Calculated properties

Q: What does AM05 give for Co3Cu2 in P3m1?
A: The magnetic moment per atom is 1.00 Bohr magnetons per atom.

Task: estimate the DFT (LDA) result for MgMnO₂ in R3̄m (remark: not the ground state).
Answer: magnetic moment per atom 1.25 Bohr magnetons per atom

Task: estimate the DFT-PBE result for CuNiTi₂O₆ in R3.
Answer: magnetic moment per atom 0.30 Bohr magnetons per atom

Q: What does RPBE give for post-perovskite calcium iridate (+1% biaxial strain in the (001) plane)?
A: The magnetic moment per atom is 0.10 Bohr magnetons per atom.
Experiment gives unstrained CaIrO3 (Cmcm) a saturation moment per atom of 0.008 μB (polycrystal, 5 K, SQUID magnetometry).

Q: What does DFT-PBE give for CaOsO₂Se in P4/mmm (on the lattice of CaOsO2S)?
A: The magnetic moment per atom is 0.05 Bohr magnetons per atom.

Q: What does DFT-PBE give for Mn2FeCo3Ni6 in Pmm2 (+1.6% biaxial strain in the (001) plane)?
A: The magnetic moment per atom is 1.43 Bohr magnetons per atom.

Q: What does DFT-PBE give for CrTaO₄ (chromium tantalate) in Cmmm (-3% biaxial strain in the (001) plane, other dimensions held)?
A: The magnetic moment per atom is 0.50 Bohr magnetons per atom.

Q: What does DFT-PBE give for LiVSe₂ in R3̄m (at 6 GPa)?
A: The magnetic moment per atom is 0.50 Bohr magnetons per atom.

Task: estimate the PBE+U result for Ni3AlB6O15 in R3.
Answer: magnetic moment per atom 0.12 Bohr magnetons per atom

Task: estimate the r2SCAN+rVV10 result for PtCo3Ge2Si2 in Amm2.
Answer: magnetic moment per atom 0.26 Bohr magnetons per atom

Task: estimate the DFT-PBE result for Ba₂FeNbO₆ (BFN) in P4/mmm (+3% uniaxial strain along [100]) (remark: not the ground state).
Answer: magnetic moment per atom 0.41 Bohr magnetons per atom

Q: What does DFT-PBEsol give for Mn2SeTe in P3m1 (remark: not the ground state)?
A: The magnetic moment per atom is 2.49 Bohr magnetons per atom.

Task: estimate the DFT (LDA) result for MnCl₂ (manganese chloride) in P3̄m1 (on the lattice of NiCl2).
Answer: magnetic moment per atom 1.67 Bohr magnetons per atom

Task: estimate the DFT (LDA) result for WReSe₄ in P6̄m2 (at 3 GPa).
Answer: magnetic moment per atom 0.00 Bohr magnetons per atom

Q: What does DFT-PBE give for FePt₅ in P3̄m1?
A: The magnetic moment per atom is 0.61 Bohr magnetons per atom.

Q: What does DFT-PBEsol give for B1 erbium arsenide (remark: not the ground state)?
A: The magnetic moment per atom is 1.38 Bohr magnetons per atom.